First-principles data

DFT (r2SCAN) run on Pd3Pb in #221 finished: heat of formation = -0.32 eV/atom [measured: formation enthalpy -118.4 kJ/mol (high-temperature direct synthesis calorimetry)]
hybrid DFT (HSE06) run on LiNbRhIn in #216 finished: theoretical bandgap energy = 1.10 eV
DFT (r2SCAN) run on Ca3Y(BO3)3 in #40 finished: heat of formation = -3.19 eV/atom
r²SCAN+rVV10, from the Fermi surface run on Nb5B8Cl2 in #71 finished: mean plasma energy ħω_p = 4.60 eV
DD-RSH-CAM with spin-orbit coupling run on Cs2Zr3O7 in #2 finished: offset of the lowest direct gap above the band gap calculated with DD-RSH-CAM = 0.02 eV
rev-vdW-DF2 run on SnI2 in Pmmn finished: average volume per atom = 41.5 Å^3/atom
hybrid DFT (HSE06) run on paraelectric SbSI finished: theoretical direct gap Eg^dir = 2.39 eV [measured: smallest direct gap 1.88 eV (paraelectric, along c, 298 K, E parallel to c, absorption edge)]
DFT (r2SCAN) run on TiNiSb in F-43m finished: heat of formation = -0.55 eV/atom